DFT results

- (001)-oriented Ta19Ir18Cu3 surface (P4/nmm): r2SCAN work function 4.25 eV
- Cu2GaTaSe4 (P1): the learned potential PET-MAD, at its own relaxed structure and not DFT's volume in a learned potential, at its own relaxed structure 26.10 Å³ per atom, formation energy in a learned potential, at its own relaxed structures -0.499 eV per atom, energy above rivals in a learned potential, at its own relaxed structures 146 meV per atom
- La3Th3PaO13 (R3): r2SCAN magnetic moment 0.00 μB per atom
- Li3Y2InF12 (P2/c): HSE06 theoretical band gap 6.94 eV
- BaAgAs (P-6m2): HSEsol magnetic moment 0.00 μB per atom
- Fe3Ni3Sb4 (P-4m2): r2SCAN+rVV10 (remark: the magnetic order is undecided) magnetic moment 0.83 μB per atom
- Zn4HfN4 (C2/m): r2SCAN density 7.81 g/cm³, energy above competing phases 81 meV/atom, cohesive energy 3.95 eV/atom
- BeW2N4 (R3m): r2SCAN bulk modulus 322 GPa
- MnScN2 (P4/nmm): r2SCAN density 5.11 g/cm³, energy above competing phases 29 meV/atom, cohesive energy 5.56 eV/atom, states at Fermi level 0.17 per eV per atom
- ZnGa2SiAs4 (I-42m): r2SCAN volume 22.1 Å³ per atom
- LaRh2Al4Si (Immm): a learned potential, on a structure that the potential relaxed and DFT didn't volume by a learned potential, on a structure that it relaxed and DFT didn't 17.72 Å³ per atom, formation energy by a learned potential, on a structure that it relaxed and DFT didn't -0.777 eV per atom, energy above rivals by a learned potential, on a structure that it relaxed and DFT didn't 102 meV per atom
- KNbTe2 (R-3m), double counting: fixed, bands: pbesol, kelvin: 600: PBEsol+DMFT at 600 K with a fixed double counting, paramagnetic paramagnet's gap by DMFT 0.0 eV, mass enhancement by DMFT 1.90, electronic heat capacity coefficient γ by DMFT, per formula unit 9.8 mJ/(mol K²), paramagnet's largest lasting local moment along one axis by DMFT 1.10 μB, largest instantaneous local moment along one axis by DMFT 2.10 μB
- BiNi2ScO6 (Pmc2_1): r2SCAN+U shear modulus 53 GPa, Young's modulus 145 GPa
- Fe4Al9 (I4/mmm): r2SCAN magnetic moment 0.00 μB per atom
- Ta2N (ditantalum nitride) (P-3m1): r2SCAN theoretical band gap 0.00 eV; vs experiment: Ta2N (phase not stated): band gap = 0 eV (metallic, no gap)
- InSb (indium(III) antimonide) (Pnnm): r2SCAN+rVV10 shear modulus 21 GPa, Young's modulus 53 GPa; vs experiment: InSb (F-43m): shear modulus = 22.1 GPa (isotropic average of measured elastic constants); InSb (zincblende, F-43m): Young's modulus = 61.9 GPa (isotropic polycrystal average)
- Rb2Sr2Au3Bi (R-3m): HSE06 with spin-orbit coupling narrowing of HSE06's band gap by spin-orbit coupling 0.00 eV
- Ag2ZnIn (Pmmn): the RPA on the bulk modulus (on r2SCAN's orbitals) bulk modulus by the RPA 88 GPa
- (10-1)-oriented Ca3YAlTi3O12 surface (Pc): r2SCAN surface energy 1.43 J/m²
- HfTaMoFe6 (I4_1md): r2SCAN largest atomic moment 2.53 μB, magnetisation 1.30 T, size of the spin polarisation at Fermi level 21 %, lead of parallel spins over the best other order 81 meV per magnetic atom
- Pd3Hg5Te (I-4m2): r2SCAN+rVV10 magnetic moment 0.00 μB per atom
- Ga4O5 (Pnma): r2SCAN density 4.67 g/cm³, energy above competing phases 57 meV/atom, cohesive energy 4.73 eV/atom
- ThFeC (P4_2/mmc): PBEsol shear modulus 51 GPa, Young's modulus 139 GPa
- W2Ga2Al2Si (C2/m): r2SCAN formation energy -0.06 eV per atom
- MnScThO5 (C2/m): r2SCAN+U formation energy -3.42 eV per atom
- Mn3Fe (P4/mmm): r2SCAN volume 13.1 Å³ per atom
- V3Te2Se (R-3m): r2SCAN+rVV10 volume 21.1 Å³ per atom
- CsAu (cesium auride) (F-43m): r2SCAN density 4.08 g/cm³, energy above competing phases 204 meV/atom, cohesive energy 2.21 eV/atom; vs experiment: CsAu (CsCl type, Pm-3m): density = 7.065 g/cm³
- TiV6CrRu8 (Pm-3m): r2SCAN shear modulus 109 GPa, Young's modulus 283 GPa
- Zr3Co3GaGe2 (P-62m): r2SCAN magnetic moment 0.00 μB per atom
- Sr3Pm3TlSnN2 (R-3m): r2SCAN+rVV10 (remark: 4f moments left out) magnetic moment 0.00 μB per atom
- Ru2Cu4Si (Cmc2_1): r2SCAN formation energy -0.13 eV per atom